Relaxed structures from a DFT study of AlSb (F-43m) with Ge on 6.25% of the Al sites (1.1×10²¹ cm⁻³); periodic array of neutral dopants, at the undoped r2SCAN+rVV10 lattice

They can include metastable forms, forms that only their symmetry keeps from distorting, and reference structures, such as a clean host or a free molecule. Many lattices were held, and may come from another functional.

A doped cell (Al15GeSb16), relaxed in r2SCAN on the undoped crystal's lattice:
{"group": "I-43m", "cell": {"a": 12.316}, "sites": [["Al", "6b", 0, 0, 0.5], ["Al", "24g", 0.0007, 0.2505, 0.7495], ["Ge", "2a", 0, 0, 0], ["Sb", "8c", 0.1278, 0.1278, 0.1278], ["Sb", "24g", 0.1248, 0.3751, 0.3751]]}
